## InAlNSb (space group R3m)
LDA results
remark: doubtful
mean Fermi speed: 3.998 10⁵ m/s

## body-centered cubic Ag
optB88-vdW results
mean Fermi speed: 14.03 10⁵ m/s
C11: 81.15 GPa
C12: 88.81 GPa
C44: 52.99 GPa

## cubic VMn (space group Pm-3m), +3.6% [001]/[110] shear strain
TPSS results
mean Fermi speed: 5.477 10⁵ m/s
strain energy per atom: 5.156 meV atom⁻¹
shear stress σs: 3.865 GPa

## cubic Heusler Mn3Ga, (001) in-plane biaxial strain of +1%, no out-of-plane cell relaxation
PBE results
remark: not the ground state
mean Fermi speed: 1.502 10⁵ m/s
largest atomic spin magnetic moment: 1.370 Bohr magnetons
strain energy per atom: 2.154 meV atom⁻¹
mean in-plane normal stress in the tension-positive convention: 3.785 GPa
observed: unstrained Mn3Ga (I4/mmm): ordered moment = 3 μB (powder, for Mn, neutron diffraction)

## L12 AuAg3
r2SCAN results
remark: doubtful
mean Fermi speed: 11.34 10⁵ m/s

## cubic AgSb3 (space group Pm-3m), with the lattice vectors of AgBi3
LDA results
remark: doubtful
mean Fermi speed: 5.567 10⁵ m/s

## hexagonal close-packed Al, relaxed from hcp
PBE results
remark: doubtful
mean Fermi speed: 14.72 10⁵ m/s

## HfMoN2 (space group P-3m1)
SCAN results
remark: doubtful
mean Fermi speed: 3.642 10⁵ m/s

## L12 AuCu3, with the lattice vectors of PdCu3
PBE results
remark: doubtful
mean Fermi speed: 8.383 10⁵ m/s

## cubic ZrN (space group Fm-3m), with the lattice vectors of NbN
PBEsol results
remark: doubtful
mean Fermi speed: 11.18 10⁵ m/s

## Ni3Fe (space group Fm-3m)
BLYP results
mean Fermi speed: 2.527 10⁵ m/s
largest atomic spin magnetic moment: 2.807 Bohr magnetons
observed: Ni3Fe (Pm-3m): ordered moment = 2.97 μB (for Fe, neutron diffraction)

## WC-type VN
PBEsol results
mean Fermi speed: 2.528 10⁵ m/s

## hcp Co (space group P63/mmc)
PBEsol results
remark: doubtful
mean Fermi speed: 3.352 10⁵ m/s

## NiCdZn2 (space group P4/mmm)
PBE results
remark: doubtful
mean Fermi speed: 6.822 10⁵ m/s

## tetragonal Bi (space group P4/nmm), at 1 GPa
optB88-vdW results
remark: doubtful
mean Fermi speed: 12.99 10⁵ m/s

## trigonal MnFeAsCl (space group P3m1), at 4 GPa
PBE results
mean Fermi speed: 2.755 10⁵ m/s
largest atomic spin magnetic moment: 3.990 Bohr magnetons

## rhombohedral ordered SbTe0.5Se0.5 (space group R-3m)
PBE results
remark: doubtful
mean Fermi speed: 10.42 10⁵ m/s

## orthorhombic ordered Ti0.5Hf0.5Ge (space group Cmmm), at 5 GPa
LDA results
remark: doubtful
mean Fermi speed: 3.971 10⁵ m/s

## orthorhombic ordered TiSe0.5S0.5 (space group Imm2)
LDA results
mean Fermi speed: 2.323 10⁵ m/s

## In2NP (space group P-6m2)
LDA results
mean Fermi speed: 2.433 10⁵ m/s

## hexagonal PtSe (space group P63/mmc)
LDA results
remark: doubtful
mean Fermi speed: 5.664 10⁵ m/s

## Tl3Al (space group P-6m2), at 2 GPa
PBE results
mean Fermi speed: 9.179 10⁵ m/s

## Cu3Au-type Pt3Zn
RPBE results
mean Fermi speed: 4.582 10⁵ m/s

## GaInNSb (space group R3m)
r2SCAN results
remark: doubtful
mean Fermi speed: 9.247 10⁵ m/s